tetragonal Hf4RhAg [P4/mmm] was studied in TM, where its atomic volume equals 19 Å3/atom.

tetragonal MgPt6Al [P4/mmm] was studied in LDA, where its atomic volume equals 15 Å3/atom.

Within r²SCAN, tetragonal AlSb [P42/mnm] (uniaxial strain ∥ [110]: -0.5%) is found to have an atomic volume of 31 Å3/atom. As measured, unstrained AlSb (F-43m) has a volume of 28.86 Å³/atom (diffraction).

Within SevenNet-0 (machine-learned potential), monoclinic ZnCd2Al3Bi3Se3 [Cm] is found to have an atomic volume of 30 Å3/atom.

tetragonal Ag4Al [I4/m] was studied in EAM (force field) (remark: doubtful: it relaxed to a cell whose proportions differ from the given one's by over 8%), where its atomic volume equals 17 Å3/atom.

Within HSE12s, LT-TiPtGe (external pressure of 5 GPa) is found to have an atomic volume of 17 Å3/atom.

tetragonal SrAgO2 [P4/mmm] was studied in MACE-MPA-0 (machine-learned potential), where its atomic volume equals 15 Å3/atom.

Within BEEF-vdW, monoclinic HfZrAl [Pm] is found to have an atomic volume of 21 Å3/atom.

Within r²SCAN, trigonal Pt3Cd2Cu [P-3m1] is found to have an atomic volume of 16 Å3/atom.

Within SCAN+rVV10, rhombohedral Mg3CdTeS3 [R3m] (uniaxial strain ∥ [11-20]: +0.5%) is found to have an atomic volume of 25 Å3/atom.

Within vdW-DF-cx, cubic CsGaH4 [F-43m] is found to have an atomic volume of 20 Å3/atom.

Within MACE-MPA-0 (machine-learned potential), Sr2Sb2O7 [Imma] is found to have an atomic volume of 14 Å3/atom.

Within HISS, orthorhombic RuTaCN [Amm2] is found to have an atomic volume of 10 Å3/atom.

hexagonal Zr6PtSb2 [P-62m] (biaxial ε∥ = +3.6%, (11-20) plane) was studied in r2SCAN+SOC, where its atomic volume equals 23 Å3/atom.

Within GAM, Cd4Hg3S6Se [R3m] is found to have an atomic volume of 28 Å3/atom.

W3Mo3Al2 [P-4m2] was studied in r²SCAN, where its atomic volume equals 15 Å3/atom.